4H-Mn2SrBaO6 | HSEsol (remark: not the ground state) | theoretical VBM–CBM gap: 2.40 eV
SiO2 (space group C2221), +1% uniaxial strain along [001] | r²SCAN | theoretical VBM–CBM gap: 6.29 eV; vs experiment: unstrained SiO2 (quartz, P3121): band gap 9.0 eV (approximate)
ordered Hf0.5Ti0.5O2 (space group I-4m2), uniaxial strain ∥ [001]: +2% | HSE | theoretical VBM–CBM gap: 3.82 eV; vs experiment: Hf0.5Ti0.5O2 (orthorhombic, Pbcn): optical gap 3.42 eV (film, annealed, indirect allowed transition, XPS Hf:Ti 0.38:0.62, optical absorption)
ordered AlAs0.75P0.25 (space group P-43m) | HSE | theoretical VBM–CBM gap: 2.06 eV
Ca4RbAsO3 (space group P-6m2), uniaxial [0001] strain of +1.6%, laterally clamped | GGA-PBE | theoretical VBM–CBM gap: 1.29 eV
Pt2Si3C3Sn2 (space group P3m1), under biaxial strain of +2.4% in the (11-20) plane, other dimensions fixed | r²SCAN | theoretical VBM–CBM gap: 0.00 eV
Co9Fe (space group P-6m2) | GGA-PBEsol | theoretical VBM–CBM gap: 0.00 eV
Cu3Mg3As4 (space group P-43m) | LDA | theoretical VBM–CBM gap: 0.00 eV
AlTl4InSb6 (space group Cm) | GGA-PBE | theoretical VBM–CBM gap: 0.00 eV
W2Ta (space group Fmmm), -0.75% isotropic strain within the (001) plane | r²SCAN | theoretical VBM–CBM gap: 0.00 eV
WP (space group P-6m2), at the lattice parameters of NbP | LDA | theoretical VBM–CBM gap: 0.00 eV; vs experiment: unstrained WP (B31, Pnma): band gap 0 eV (a metal, no gap)
Cs2HfCl6 (space group Fm-3m) | GGA-PBE | theoretical VBM–CBM gap: 4.27 eV; vs experiment: optical gap 5.6 eV (powder, photoluminescence excitation maximum of the intrinsic 375 nm emission)
Ge2SbGaTe5 (space group P3m1), +1% biaxial strain in the (0001) plane | r²SCAN+rVV10 | theoretical VBM–CBM gap: 0.00 eV
Ga2AlInAsBi3 (space group Cm) | GGA-PBEsol | theoretical VBM–CBM gap: 0.00 eV
MnCd2SeTe2 (space group Imm2), under biaxial strain of -3% in the (001) plane, other dimensions fixed | r²SCAN | theoretical VBM–CBM gap: 0.91 eV
In2Al2P3Sb (space group Pm) | HSE | theoretical VBM–CBM gap: 0.72 eV
TaO2Cl (space group P42/mmc), at a pressure of 4.5 GPa | HSE06@PBE | theoretical VBM–CBM gap: 2.05 eV
Zn3Cd4Se7 (space group Imm2) | GGA-PBE | theoretical VBM–CBM gap: 0.60 eV
Be4SeS3 (space group P-43m) | HSE06@PBE | theoretical VBM–CBM gap: 3.53 eV
ordered Sc2Se0.5Te2.5 (space group Cm), at a pressure of 4 GPa | HSE | theoretical VBM–CBM gap: 0.69 eV
In2GaAlO6 (space group Cm) | HSE06@PBE | theoretical VBM–CBM gap: 3.38 eV
Zn2PBr (space group P3m1) | rev-vdW-DF2 | theoretical VBM–CBM gap: 0.00 eV
AlRbO2 (space group Fd-3m), -0.8% isotropic strain within the (111) plane | HSE06@PBE | theoretical VBM–CBM gap: 5.08 eV
Cd2MgSTe2 (space group Imm2), under biaxial strain of +3% in the (100) plane, other dimensions fixed | GGA-PBE | theoretical VBM–CBM gap: 0.62 eV